chalcopyrite-type copper iron diselenide | r²SCAN+rVV10 | density 5.53 g/cm^3 | energy relative to competing phases 28 meV atom⁻¹ | cohesive energy 3.95 eV atom⁻¹ [experiment: density 5.45 g/cm³ (eskebornite, X-ray density)]
KO6SbW (Ima2) | r²SCAN | density 5.35 g/cm^3 | energy relative to competing phases -27 meV atom⁻¹ | cohesive energy 5.23 eV atom⁻¹ [experiment: KO6SbW (pyrochlore-related, Fd-3m): density 5.4886 g/cm³ (powder, calculated from X-ray cell)]
AgAsYb (P-62m) | r²SCAN | formation enthalpy -0.91 eV atom⁻¹
LuNi2In (Fm-3m) | r²SCAN | volume 16.1 Å3/atom
lithium monosilicide (I41/amd) | r²SCAN | calculated band gap E_g 0.00 eV
Tl6Ca2O5 (C2/m) | r²SCAN+rVV10 | volume 19.6 Å3/atom
BrI3Ta (C2/m) | r²SCAN+rVV10 | formation enthalpy -0.66 eV atom⁻¹
potassium monoferrite (I-42d) | r²SCAN | density 3.38 g/cm^3 | energy relative to competing phases -67 meV atom⁻¹ | cohesive energy 4.60 eV atom⁻¹
TlV5Se8 (Cm) | r²SCAN | magnetic moment 0.71 μ_B/atom
CdK2O2 (Ibam) | r²SCAN | volume 19.3 Å3/atom [experiment: CdK2O2 (Pbcn): volume 19.20 Å³/atom (diffraction)]
calcium perrhenate (I-4), start: r²SCAN | G0W0@r²SCAN | minimum direct gap from r²SCAN-based G₀W₀ 6.20 eV | ΔE_g (direct minus fundamental, G0W0 from r²SCAN) 0.00 eV
AgPaSe3 (Cmcm) | r²SCAN+rVV10 | density 7.98 g/cm^3 | energy relative to competing phases -14 meV atom⁻¹ | cohesive energy 4.69 eV atom⁻¹